Compound & Space group & System & Theory & Remark & Result & expt. \\
\hline
In$_{2}$ZnAg$_{3}$ & #123 & - & rMS-RPBEl & - & cell volume per atom 19 Å3/atom & - \\
3C-SiC & #216 & - & PBEsol & - & compression modulus 221 GPa & bulk modulus = 218 GPa (3C, XRD) \\
TaHf$_{3}$C$_{4}$ & #47 & - & optB88-vdW & - & cell volume per atom 12 Å3/atom & - \\
GaIn$_{4}$P$_{4}$Sb & #44 & external pressure of 1.5 GPa & PBEsol & - & cell volume per atom 25 Å3/atom & - \\
AlPdCaSi$_{2}$ & #119 & +3.6% (100) biaxial strain, out-of-plane dimension fixed & PBEsol & - & D(E) averaged from about 0.2 eV below to about 0.2 eV above E$_{F}$ 0.226 states/eV per atom; strain-induced change in total energy 32.04 meV per atom; average of the two in-plane principal stresses (tension taken as positive) 7.627 GPa & - \\
EuC2 & I4/mmm & - & SevenNet-0 (machine-learned potential) & - & cell volume per atom 17 Å3/atom & EuC2 (C2/c): volume = 18.70 Å³/atom (298 K, diffraction) \\
Nb$_{7}$Ti & #123 & - & PBEsol & - & frequency of the lowest Γ-point optical mode (negative values denote imaginary frequencies) 104.5 cm^-1 & - \\
double perovskite La$_{2}$MgGeO$_{6}$ & - & +2% uniaxial deformation along [11$\bar{2}$0] & PET-OMAD-S (machine-learned potential) & - & cell volume per atom 12 Å3/atom & - \\
Rh$_{5}$Ge$_{3}$ & #65 & - & PBEsol & - & compression modulus 226 GPa & - \\
Ge$_{2}$O$_{3}$ & #148 & - & DSH & - & computed bandgap energy 4.7 eV & - \\
Ga$_{2}$CaB$_{2}$O$_{7}$ & #155 & external pressure of 2 GPa & MACE-MPA-0 (machine-learned potential) & - & cell volume per atom 14 Å3/atom & - \\
Cd3 S1 Se1 Te1 & Imm2, No. 44 & - & rev-vdW-DF2 & - & computed lowest direct bandgap 0.310 eV & - \\
BiPO$_{4}$ & #63 & - & BLYP & doubtful: it includes the strain energy of another functional's geometry & formation energy per atom -1.9 eV atom⁻¹ & BiPO4 (monoclinic, P21/c): formation enthalpy = -1173 kJ/mol \\
HgMg$_{5}$O$_{6}$ & #10 & - & PET-OMat-S (machine-learned potential) & without LO-TO splitting & highest phonon wavenumber at q = 0 (without LO–TO splitting) 593 cm^-1 & - \\
MnP-type NiSi & #62 & - & r2SCAN & - & maximum distance from Ni to its first-shell neighbors 2.682 Å & - \\
Ga$_{4}$N$_{2}$AsSb & #25 & - & PET-OMAD-S (machine-learned potential) & without LO-TO splitting & highest phonon wavenumber at q = 0 (without LO–TO splitting) 599 cm^-1 & - \\